DFT results

Within HSE, BaSrB2F10 (Imm2) (remark: doubtful: the cell and its end members may not have kept one structure) is found to have a mixing enthalpy with respect to Amm2 BaBF5 and Amm2 SrBF5 of 1.490 meV per atom.
A (110)-oriented surface of Pb2Se3Tl2 (C2/m) (12.4 Å thick) was studied in r²SCAN, where its calculated direct band gap equals 1.469 eV.
Within HSE, a (11-20)-oriented surface of F6HgKLi (P312) (5.4 Å thick) is found to have a calculated direct band gap of 1.504 eV.
A (11-20)-oriented film of Au4InMgSc2 (film thickness ~12 Å, {110}-oriented with respect to the parent cubic axes, Ga in place of the outermost In) was studied in HSEsol, where its workfunction equals 4.03 eV.
AgScSn (P-6m2) was studied in GGA-PBEsol, where its volume per atom equals 20.3 Å^3/atom. In experiments on AgScSn (P-62m), the volume is 20.94 Å³/atom (293 K, diffraction).
Within MACE-MPA-0 (machine-learned potential), IrRu2W (Cmcm) is found to have a volume per atom of 14.6 Å^3/atom.
Y2AuSi2 (P4/mbm) was studied in sX-LDA, where its calculated E_g equals 0.00 eV.
Within r²SCAN, Te substituting for Se in La4PtSeS2 (P2/m) (1 in 4) is found to have a density of electronic states g(E) within roughly 0.4 eV on either side of the Fermi level of 0.651 states/eV per atom.
ordered In0.25Al0.75P0.75As0.25 (Pm) was studied in PET-OMat-S (machine-learned potential), where its elastic Debye temperature θ_D equals 406.9 K.
Within HSE, CMo2Pt (P-3m1) is found to have a density of electronic states g(E) within roughly 0.2 eV on either side of the Fermi level of 0.550 states/eV per atom and a mean Fermi speed of 5.235 10⁵ m/s.
An aluminum-for-tantalum substitution (Al_Ta) in M-yttrium tantalate (C2/c) (1 out of 4) was studied in r²SCAN, where its a-axis lattice constant equals 6.992 angstrom, its b lattice parameter equals 10.95 angstrom, its lattice parameter c equals 5.051 angstrom, its doped-site bond distance d_avg, averaged over the 4 nearest neighbours equals 1.816 angstrom and its volume change per atom equals -0.903 %.
A germanium-for-indium substitution (Ge_In) (next to 3 Cu and 7 Ni) in Cu3In4Ni5 (P2/m) (1 out of 8) was studied in DFT-LDA, where its density of electronic states g(E) within roughly 0.4 eV on either side of the Fermi level equals 0.510 states/eV per atom.
Within r2SCAN+rVV10, a lead-for-bismuth substitution (Pb_Bi) in Bi2MgO6 (P4_2/mnm) (dopant: Pb, 6.25%) (remark: doubtful: the moment doesn't fit the electron count, so bands are partly filled on this k-mesh) is found to have a calculated gap between the highest occupied and lowest unoccupied levels of 0.000 eV.
Within r²SCAN, a tantalum-for-scandium substitution (Ta_Sc) in HfIr2Sc (P4/mmm) (1 out of 8) is found to have a ΔE_sub of 1.76 eV.
Within rev-vdW-DF2, La substituting for Y (5-fold site) in Y4C5 (Pbam) (1 in 16) (remark: doubtful: it includes the strain energy of another functional's geometry) is found to have a ΔE_sub of 0.64 eV.
ordered CaY2Hf0.5Ti0.5P4 (C2/m) was studied in r²SCAN, where its formation energy from the elements equals -1.53 eV atom⁻¹.
A neutral vacancy on the palladium sublattice (V_Pd) (next to 4 Mg, 4 Pd and 4 Pt) in Mg2Pd3Pt (Cmmm) (36-atom simulation cell, with respect to the elemental phases) was studied in r2SCAN+D3(BJ)-ATM (remark: doubtful: it includes the strain energy of another functional's geometry), where its defect formation energy equals 1.58 eV.
Within WC, a strontium-for-barium substitution (Sr_Ba) in Ba2O9Ti5 (P4/mmm) (1 out of 4) (remark: doubtful: it includes the strain energy of another functional's geometry) is found to have a ΔE_sub of -0.02 eV.
AgPd7 (Fm-3m) was studied in SCAN, where its density of electronic states g(E) within roughly 0.4 eV on either side of the Fermi level equals 1.321 states/eV per atom.
RhAu8 (I4/mmm) was studied in MACE-MPA-0 (machine-learned potential), where its bulk modulus B equals 142 GPa.
Within MS0, a bismuth-for-tungsten substitution (Bi_W) in ordered W0.25Mo0.75Se1.75Te0.25 (P3m1) (1 out of 4) (remark: doubtful: the moment doesn't fit the electron count, so bands are partly filled on this k-mesh) is found to have a total magnetic moment per cell of 0.556 μB and a largest single-site spin moment (m_max) of 0.113 μB.
Within GGA-PBEsol, Mn2Ge (I4/mmm) is found to have an a-axis lattice constant of 3.516 angstrom, a lattice parameter c of 12.29 angstrom, a crystal density of 7.980 g/cm³, an average nearest-neighbor distance ⟨d_NN⟩ of 2.434 angstrom and a minimum distance between any two atoms of 2.416 angstrom.
Rh3Sn4 (C2/m) was studied in SevenNet-l3i5 (machine-learned potential), where its volume per atom equals 20.4 Å^3/atom.
Ga5Rh6Sc (Cmmm) was studied in r²SCAN, where its density of electronic states g(E) within roughly 0.4 eV on either side of the Fermi level equals 0.342 states/eV per atom.